Calculated properties

formula & symmetry & observed & functional & volume per atom [A^3/atom] \\
\hline
Y2ScIrAl3Sn2 & Amm2, orthorhombic & - & r2SCAN meta-GGA & 21 \\
C2HgN2 & I-42d, tetragonal & volume 20.90 Å³/atom (diffraction) & r2SCAN+D3(BJ) & 20 \\